Calculated properties

[r2SCAN] Cu2CdGeTe3Se (space group Cm), (010) surface (remark: on (010), next to Cu): r2SCAN activation energy for dissociation of adsorbed CH4 = 1.68 eV, dissociative adsorption barrier of gas-phase CH4 (r2SCAN) = 1.552 eV, r2SCAN transition-state energy for CH4 dissociation = 1.55 eV
[r2SCAN+U] hexagonal BaMn2Fe4O11 (space group No. 194): magnetization M = 0.22 μB/atom
[r2SCAN+U] monoclinic Cu4GaAl7O16 (space group No. 10): highest magnetic moment on any atom = 0.75 Bohr magnetons, magnetisation μ0M = 0.00 T, lowest energy among non-FM spin configurations, referenced to FM = -4 meV per magnetic atom
[r2SCAN] orthorhombic KBi2CuS4 (space group No. 36), (130)-oriented surface: ionisation energy = 4.36 eV
[r2SCAN] trigonal SrMg2F6 (space group No. 162): modulus of rigidity = 34 GPa, E = 87 GPa
[HSE06] trigonal Mg2In2Se2S3 (space group No. 164): formation energy = -1.06 eV atom⁻¹
[r2SCAN] tetragonal LiGeBO4 (space group No. 82): STH level depth = 2.49 eV, hole self-trapping energy = 1.03 eV
[r2SCAN] cubic NaPd3O4 (space group No. 223), neutral oxygen-site vacancy: M_tot(with vacancy) − M_tot(pristine) = 0.00 Bohr magnetons
[r2SCAN] Ti2SiC MAX phase, (10-10)-oriented surface (remark: on (10−10), with the saddle 0.51 eV below the gas): dissociative adsorption barrier of gas-phase H2O (r2SCAN) = 0.00 eV
[r2SCAN] cubic Ti2WIn (space group No. 225): volume = 17.1 Å3/atom
[HSE06] tetragonal La2MoO6 (space group No. 121): calculated direct gap Eg^dir = 5.31 eV, calculated band-gap energy (incl. SOC) = 5.17 eV, ρ_calc = 5.26 g/cc, formation energy with respect to competing phases = 63 meV per atom; vs measured: band gap 3.65 eV (powder, absorption edge from reflection spectrum)
[r2SCAN] trigonal TiRhZn (space group No. 164): modulus of rigidity = 51 GPa, E = 139 GPa
[r2SCAN+rVV10] monoclinic Ag2HgSnSe3S (space group No. 8): volume = 26.7 Å3/atom
[r2SCAN] rhombohedral Pd2Te3 (space group No. 166), (0001)-oriented surface: γ_surf = 0.16 J/m2
[HSE06+D3] triclinic Pt4Te3Cl4 (space group No. 2): calculated energy gap = 1.07 eV
[RPBE] α-copper indium selenide, (110)-oriented surface (remark: relaxed again to a volume 9% larger than its try's): H adsorption energy (RPBE) = 0.60 eV, DFT-RPBE OH adsorption energy = 0.62 eV, RPBE adsorption energy of H relative to that of OH = -0.02 eV